With DD-RSH-CAM with spin-orbit coupling, we obtain for trigonal K2Ga2As2O7 (P-3m1) a calculated energy band gap of 7.35 eV.

With HSE06, we obtain for tetragonal AgI (P4/nmm) a calculated energy band gap of 2.43 eV. Experimentally, AgI (P63mc) has a band gap of 2.8 eV.

With HSE06, we obtain for LaAgTiO4 (P4/nmm) a calculated energy band gap of 3.06 eV.

Calculations on KZnP (P63/mmc) with r²SCAN+rVV10 yield a calculated energy band gap of 1.35 eV.

With DD-r²SCANH with spin-orbit coupling, we obtain for rhombohedral TlIn(BO3)2 (R-3) a calculated energy band gap of 4.32 eV.

Calculations on cubic rubidium dichloroiodate (Pa-3) with r²SCAN+rVV10 yield a calculated energy band gap of 2.71 eV.

With r2SCAN, we obtain for tetragonal AuO (gold oxide) (P42/mmc) a calculated energy band gap of 0.00 eV.

With PBEsol, we obtain for orthorhombic plumbous oxide a calculated energy band gap of 1.99 eV. When it is measured, the band gap is 2.7 eV (at an unstated temperature).

Calculations on CsCl-type ThBi with PBEsol yield a calculated energy band gap of 0.00 eV.

Calculations on Zr2BBr2 (P-3m1) with rev-vdW-DF2 yield a calculated energy band gap of 0.00 eV.

Calculations on tetragonal Sr2AtBrF2 (P4mm) with HSE06 yield a calculated energy band gap of 4.57 eV.

Calculations on orthorhombic zinc phosphinate (Pmma) with HSE06 yield a calculated energy band gap of 5.83 eV.